Calculated properties

formula & space group & system & theory & remark & result & lab value \\
\hline
AgSO4 & No. 2 & +3% biaxial strain in the (010) plane, other dimensions held & GGA-PBEsol & - & D(E) averaged from about 0.4 eV below to about 0.4 eV above E_F 0.314 states/eV per atom; E_strained − E_unstrained 4.072 meV atom⁻¹; average in-plane stress (tensile positive) 1.442 GPa & - \\
Ba2Br5 & No. 72 & -2.25% biaxial strain in the (001) plane & optPBE-vdW & - & D(E) averaged from about 0.4 eV below to about 0.4 eV above E_F 0.291 states/eV per atom; E_strained − E_unstrained 6.301 meV atom⁻¹; average in-plane stress (tensile positive) -1.342 GPa & - \\
L10 ZnPt & No. 123 & - & LDA (VWN) & - & D(E) averaged from about 0.4 eV below to about 0.4 eV above E_F 0.214 states/eV per atom & - \\
AgMg4Zn & No. 65 & - & GGA-PBEsol & - & D(E) averaged from about 0.4 eV below to about 0.4 eV above E_F 0.337 states/eV per atom; Γ-point frequency of the computational cell's topmost phonon branch 250.6 1/cm & - \\
Ni8B3C & No. 89 & - & r²SCAN & - & D(E) averaged from about 0.4 eV below to about 0.4 eV above E_F 0.581 states/eV per atom; arithmetic mean of the Voigt and Reuss shear moduli 89.92 GPa; Young's modulus (Voigt–Reuss–Hill average) 243.2 GPa; C11 447.9 GPa; C12 234.9 GPa; C13 191.1 GPa & - \\
Ni2Ta4S7O5 & Amm2 & - & r²SCAN+rVV10 & - & D(E) averaged from about 0.4 eV below to about 0.4 eV above E_F 0.212 states/eV per atom; maximum spin magnetic moment on a single atom 0.801 Bohr magnetons & - \\
Zr4Te3Se5 & Cm & - & DFT-LDA & - & D(E) averaged from about 0.4 eV below to about 0.4 eV above E_F 0.233 states/eV per atom & - \\
Ti3VCr2N6 & No. 12 & - & GGA-PBEsol & doubtful & D(E) averaged from about 0.4 eV below to about 0.4 eV above E_F 0.612 states/eV per atom; spin polarization ratio near the Fermi energy 3.36 %; arithmetic mean of the Voigt and Reuss shear moduli 164.5 GPa; Young's modulus (Voigt–Reuss–Hill average) 415.8 GPa; Γ-point frequency of the computational cell's topmost phonon branch 621.2 1/cm; maximum spin magnetic moment on a single atom 1.627 Bohr magnetons & - \\
Ba2HfZrAu4Ga4 & Imm2 & - & optB88-vdW & - & D(E) averaged from about 0.4 eV below to about 0.4 eV above E_F 0.459 states/eV per atom & - \\
CaLaTi4Ir6 & No. 139 & - & DFT-LDA & - & D(E) averaged from about 0.4 eV below to about 0.4 eV above E_F 0.626 states/eV per atom & - \\
RhAu & No. 70 & - & HSE & - & D(E) averaged from about 0.4 eV below to about 0.4 eV above E_F 0.478 states/eV per atom; spin polarization ratio near the Fermi energy -53.33 %; maximum spin magnetic moment on a single atom 1.216 Bohr magnetons & - \\
Nb3V2Cr & Cmmm & - & HSEsol & - & D(E) averaged from about 0.4 eV below to about 0.4 eV above E_F 0.877 states/eV per atom; Γ-point frequency of the computational cell's topmost phonon branch 288.9 1/cm & - \\
MoCo & No. 51 & - & PBEsol+SOC & - & D(E) averaged from about 0.4 eV below to about 0.4 eV above E_F 1.012 states/eV per atom & - \\
BaLaTeS & C2/m & - & vdW-DF3-opt2 & - & D(E) averaged from about 0.4 eV below to about 0.4 eV above E_F 0.453 states/eV per atom & - \\
Sc8Te7S5 & No. 5 & on the lattice of Sc8Se7S5 & r²SCAN & - & D(E) averaged from about 0.4 eV below to about 0.4 eV above E_F 0.077 states/eV per atom & - \\
V3Zn6Al2Ga & No. 12 & at 6 GPa & GGA-PBEsol & - & D(E) averaged from about 0.4 eV below to about 0.4 eV above E_F 0.379 states/eV per atom & - \\
TiMo3S6Te2 & No. 156 & +3% biaxial strain in the (0001) plane, other dimensions held & r²SCAN-L & - & D(E) averaged from about 0.4 eV below to about 0.4 eV above E_F 0.235 states/eV per atom & - \\
L12 Fe3Ga & - & - & HSEsol & - & D(E) averaged from about 0.4 eV below to about 0.4 eV above E_F 0.484 states/eV per atom; spin polarization ratio near the Fermi energy -47.29 %; maximum spin magnetic moment on a single atom 2.883 Bohr magnetons & Fe3Ga (Fm-3m): ordered moment 2.18 μB (for Fe, 298 K, site D) \\
AlSe & No. 71 & - & r²SCAN+rVV10 & - & D(E) averaged from about 0.4 eV below to about 0.4 eV above E_F 0.385 states/eV per atom & - \\
In4NSb3 & No. 25 & - & vdW-DF-cx & - & D(E) averaged from about 0.4 eV below to about 0.4 eV above E_F 0.195 states/eV per atom & - \\
SrMnGe & No. 129 & - & TASK & - & D(E) averaged from about 0.4 eV below to about 0.4 eV above E_F 0.472 states/eV per atom; spin polarization ratio near the Fermi energy -17.42 %; maximum spin magnetic moment on a single atom 3.875 Bohr magnetons & ordered moment 3.29 μB (for Mn, at a low temperature, by neutron diffraction) \\
YSc3Ag4 & Im-3m & - & vdW-DF-cx & - & D(E) averaged from about 0.4 eV below to about 0.4 eV above E_F 0.942 states/eV per atom & - \\
HfNb5Pd2 & Immm & - & HSE12 & - & D(E) averaged from about 0.4 eV below to about 0.4 eV above E_F 0.740 states/eV per atom & - \\
La6Al2CO & No. 225 & - & AM05 & - & D(E) averaged from about 0.4 eV below to about 0.4 eV above E_F 0.610 states/eV per atom & - \\
Rh2PdAuNi4Ge4 & No. 107 & +1.6% biaxial strain in the (001) plane & rev-vdW-DF2 & - & D(E) averaged from about 0.4 eV below to about 0.4 eV above E_F 0.354 states/eV per atom & - \\
Rh10SnPb & No. 12 & +1% uniaxial strain along [100] & GGA-PBEsol & - & D(E) averaged from about 0.4 eV below to about 0.4 eV above E_F 1.239 states/eV per atom; E_strained − E_unstrained 1.039 meV atom⁻¹; uniaxial stress σ (positive in tension) 2.120 GPa & - \\
Mg3Hf2ZrNi6 & Immm & - & r²SCAN & - & D(E) averaged from about 0.4 eV below to about 0.4 eV above E_F 0.675 states/eV per atom; Γ-point frequency of the computational cell's topmost phonon branch 310.3 1/cm; ΔH_mix relative to MgZrNi2 (Fm-3m) and MgHfNi2 (Fm-3m) 0.531 meV atom⁻¹ & - \\
CaFeC & No. 129 & - & GGA-PBEsol & - & D(E) averaged from about 0.4 eV below to about 0.4 eV above E_F 0.663 states/eV per atom & - \\
Pd2Au8InSn & No. 2 & - & HSEsol & - & D(E) averaged from about 0.4 eV below to about 0.4 eV above E_F 0.258 states/eV per atom; ΔH_mix relative to PdAu4In (C2/m) and PdAu4Sn (C2/m) -0.754 meV atom⁻¹ & - \\
La2CoNi5Cu4 & Cmmm & - & GGA-PBEsol & - & D(E) averaged from about 0.4 eV below to about 0.4 eV above E_F 0.811 states/eV per atom; spin polarization ratio near the Fermi energy -23.74 %; maximum spin magnetic moment on a single atom 0.922 Bohr magnetons; ΔH_mix relative to LaNi3Cu2 (P6/mmm) and LaCo3Cu2 (P6/mmm) 14.10 meV atom⁻¹ & - \\
Ba2SrCu3O6 & C2/m & - & v2-sregTM & doubtful: the average over energy may be far from the value at the Fermi level itself, and can even change the other way & D(E) averaged from about 0.4 eV below to about 0.4 eV above E_F 0.216 states/eV per atom & - \\
LaFe2C2 & No. 69 & - & optB88-vdW & - & D(E) averaged from about 0.4 eV below to about 0.4 eV above E_F 0.742 states/eV per atom & - \\